compound, space group, system, functional, result, experiment
greenockite (CdS), -, -2.25% uniaxial strain along [1-100], PET-OMAD-S (machine-learned potential), volume 24.6 Å³/atom, unstrained CdS (P63mc): volume 25.12 Å³/atom (diffraction)
Cs₂Na₂ZrS₃Se, P1, -, GGA-PBEsol, volume 36.7 Å³/atom, -
BaPdAgGa, R3m, -, PET-OMat-S (machine-learned potential), bulk modulus 47 GPa, -
SrNiBr₆, R-3m, -, GGA-PBEsol, bulk modulus 17 GPa, -